Within WC, Rb2CoO3 [No. 64] (remark: not the ground state) is found to have a magnetization M of 0.25 μ_B/atom. Zr5S2(001) [No. 15] (12.7 Å slab) was studied in HSE06 hybrid DFT, where its density of electronic states g(E) within roughly 0.2 eV on either side of the Fermi level equals 0.579 states/eV per atom. L10 PdCd was studied in r2SCAN+rVV10, where its calculated band-gap energy equals 0.00 eV. Co_Pd (6-fold site) in La6Pd13Zn4 [No. 229] (substitution level 1/26) was studied in MACE-MPA-0 (machine-learned potential), where its substitution energy E_sub equals 1.40 eV. ordered Sc0.25In0.5Al0.25N [No. 166] was studied in DFT-LDA, where its calculated maximum gap around the Fermi energy equals 1.569 eV and its calculated ε(lowest unoccupied) − ε(highest occupied) equals 1.569 eV. Within r2SCAN+SOC, Ta5Rh(010) [No. 65] (13.6 Å slab) is found to have a density of electronic states g(E) within roughly 0.2 eV on either side of the Fermi level of 0.906 states/eV per atom. Within r2SCAN+rVV10, neutral V_Br (4-fold site) in Na2SnBr4 [No. 65] (cell size N_atoms = 28) is found to have a net spin magnetisation per cell of 1 Bohr magnetons and a highest spin magnetic moment among all atomic sites of 0.185 Bohr magnetons. Ta_Mo (site 2 of 2) in TiMoC [No. 160] (substitution level 1/8) was studied in HSE06 hybrid DFT, where its density of electronic states g(E) within roughly 0.4 eV on either side of the Fermi level equals 0.529 states/eV per atom. Within rVV10, Bi2Te3-type In2Te3 [R-3m] is found to have a density of electronic states g(E) within roughly 0.4 eV on either side of the Fermi level of 0.406 states/eV per atom. Within HSE06 hybrid DFT, SrRuPb2O6(001) [No. 14] (16.6 Å slab) is found to have a magnetization M of 0.20 μ_B/atom. The (110) surface of BaGeAs2 [I-42d] (15.8 Å film) was studied in DFT-LDA (remark: doubtful: it includes the strain energy of another functional's geometry), where its specific surface energy equals 0.54 J/m^2. Within rVV10, S_Br (next to 3 Mn) in MnFeBr4 [No. 166] (substitution level 1/16) is found to have a density of electronic states g(E) within roughly 0.4 eV on either side of the Fermi level of 0.602 states/eV per atom, a DOS spin polarization near EF of -41.52 %, a net spin magnetisation per cell of 35.16 Bohr magnetons and a highest spin magnetic moment among all atomic sites of 4.487 Bohr magnetons. Within HSE06 hybrid DFT, Ti4Ru2NiAl9 [P4mm] is found to have a density of electronic states g(E) within roughly 0.4 eV on either side of the Fermi level of 0.489 states/eV per atom. Within r2SCAN+rVV10, a free-standing 2D crystal of SnZnSeTe [No. 186] (2 ML) (remark: doubtful) is found to have an electron affinity of 5.62 eV. Experiment gives CaCu2O3 (Pmmn) a = 9.949 Å (orthorhombic buckled two-leg ladder, 10 K, Pmmn setting, neutron powder diffraction, on the paper's own axes). CaCu2O3 [No. 59] was studied in r2SCAN meta-GGA, where its a equals 4.085 Å, its b-axis length equals 10.07 Å and its c lattice constant equals 3.560 Å. Within BEEF-vdW, CaPd7 [No. 225] is found to have a density of electronic states g(E) within roughly 0.4 eV on either side of the Fermi level of 1.237 states/eV per atom. Within r2SCAN meta-GGA, Ni_Fe (site 5 of 5) in Mn2Fe5Co [No. 160] (5% Ni-doped) (remark: doubtful: the cells may be in different spin or electronic states, so their differences needn't come from the stated change) is found to have an a of 2.620 Å, a c lattice constant of 50.40 Å, an avg. dopant–NN distance (12 neighbors) of 2.615 Å and a relative variation of the volume per atom of 24.25 %. La6AgGa [I4/mmm] was studied in DFT-LDA (remark: doubtful: it includes the strain energy of another functional's geometry), where its E_f equals -0.18 eV/atom. Within r2SCAN+SOC, a neutral Ta vacancy in TaNb2WC3 [R3m] (28-atom cell, from the pure elements) (remark: doubtful: it includes the strain energy of another functional's geometry) is found to have a defect formation enthalpy ΔHf of 4.02 eV. ordered CdSi0.5Ge0.5P0.5As1.5 [No. 1] was studied in HSE06 hybrid DFT, where its calculated band-gap energy equals 1.27 eV. inverse Heusler Mn2CoSb(110) (4.2 Å slab) was studied in DFT (PBEsol), where its vacuum work function equals 4.35 eV. Neutral V_Ba in Ba2ZnO2Cl2 [No. 12] (28-atom cell, chemical potentials of the pure elements) was studied in MACE-MPA-0 (machine-learned potential), where its defect formation enthalpy ΔHf equals 6.72 eV. TiNbAu8 [No. 83] was studied in HSE06 hybrid DFT, where its magnetization M equals 0.14 μ_B/atom. Sn_Pb in Na2PbI4 [No. 65] (substitution level 1/4) was studied in rMS-RPBEl, where its calculated maximum gap around the Fermi energy equals 2.726 eV and its calculated ε(lowest unoccupied) − ε(highest occupied) equals 2.726 eV. Within PET-OMAD-S (machine-learned potential), the (110) surface of WO2 (tungsten dioxide) [No. 225] (5.2 Å slab) is found to have a specific surface energy of 1.49 J/m^2. TaMoN [No. 129] was studied in LAK, where its calculated band-gap energy equals 0.00 eV. Sc2RuSn(110) [No. 123] (6.8 Å slab) was studied in r2SCAN+SOC, where its vacuum work function equals 4.03 eV. The (010) surface of Ag5Cu4 [Fmmm] (8.1 Å film) was studied in HSE06 hybrid DFT, where its density of electronic states g(E) within roughly 0.2 eV on either side of the Fermi level equals 0.249 states/eV per atom. Within r2SCAN meta-GGA, Sn_Ga in Ba2Mg6Ga3 [No. 157] (substitution level 1/9) is found to have an a of 8.689 Å, a c lattice constant of 4.675 Å, an avg. dopant–NN distance (5 neighbors) of 2.946 Å and a relative variation of the volume per atom of 0.895 %. Ag3Cu5 [No. 99] was studied in DFT (PBEsol), where its density of electronic states g(E) within roughly 0.4 eV on either side of the Fermi level equals 0.288 states/eV per atom. Within DFT-LDA, PtNi6Ge [No. 187] is found to have a density of electronic states g(E) within roughly 0.4 eV on either side of the Fermi level of 1.531 states/eV per atom, a DOS spin polarization near EF of -9.86 % and a highest spin magnetic moment among all atomic sites of 0.175 Bohr magnetons. Within DFT-LDA, CaRu2Ga3(110) [No. 63] (12.1 Å slab) (remark: doubtful: it includes the strain energy of another functional's geometry) is found to have a specific surface energy of 1.66 J/m^2.